{"compound": "GeSi8C", "space_group": "R3m", "system": "on the lattice of SnSi8C", "method": "LDA", "remark": "doubtful", "average DOS within approximately ±0.2 eV of the Fermi level [states/eV per atom]": 0.059}
{"compound": "WPt5", "space_group": "P4/mmm", "method": "TM", "remark": "doubtful: the average over energy may be far from the value at the Fermi level itself, and can even change the other way", "average DOS within approximately ±0.2 eV of the Fermi level [states/eV per atom]": 1.179}
{"compound": "GaCu₂Zr", "space_group": "P6₃/mmc", "method": "HSE06", "average DOS within approximately ±0.2 eV of the Fermi level [states/eV per atom]": 0.297}
{"compound": "BiGaS", "space_group": "R3̄m", "method": "rev-vdW-DF2", "average DOS within approximately ±0.2 eV of the Fermi level [states/eV per atom]": 0.263}
{"compound": "AgIr₂Mg₆", "space_group": "P3̄m1", "method": "HSE06", "average DOS within approximately ±0.2 eV of the Fermi level [states/eV per atom]": 0.366}
{"compound": "TiRu6Al", "space_group": "Pmm2", "method": "HSE06", "average DOS within approximately ±0.2 eV of the Fermi level [states/eV per atom]": 0.534}
{"compound": "Pb₂La₄O", "space_group": "I4/mmm", "method": "r2SCAN", "average DOS within approximately ±0.2 eV of the Fermi level [states/eV per atom]": 1.172}
{"compound": "CuTiSc", "space_group": "Cmmm", "method": "PBEsol", "average DOS within approximately ±0.2 eV of the Fermi level [states/eV per atom]": 1.544, "spin polarization around the Fermi energy [%]": -8.42, "Voigt–Reuss–Hill shear modulus [GPa]": 41.77, "Hill Young's modulus EH [GPa]": 110.0, "largest local spin magnetic moment μ_spin [Bohr magnetons]": 0.097, "Poisson's ratio (Hill)": 0.317}
{"compound": "Fe3Sn", "space_group": "P63/mmc", "system": "+1% biaxial strain in the (10-10) plane", "measured": "unstrained Fe3Sn (P63/mmc): ordered moment = 2.2 μB (for Fe, saturation magnetisation)", "method": "HSEsol", "average DOS within approximately ±0.2 eV of the Fermi level [states/eV per atom]": 0.309, "spin polarization around the Fermi energy [%]": -20.40, "largest local spin magnetic moment μ_spin [Bohr magnetons]": 3.024}
{"compound": "WHfS₃Se", "space_group": "R3m", "method": "HISS", "average DOS within approximately ±0.2 eV of the Fermi level [states/eV per atom]": 0.162}
{"compound": "Hf3Ir2PdGaAl2", "space_group": "Amm2", "method": "PBEsol", "average DOS within approximately ±0.2 eV of the Fermi level [states/eV per atom]": 0.436}
{"compound": "BiY₂O₂", "space_group": "I4/mmm", "system": "uniaxial strain ∥ [100]: +2.4%", "method": "OFR2", "average DOS within approximately ±0.2 eV of the Fermi level [states/eV per atom]": 0.129}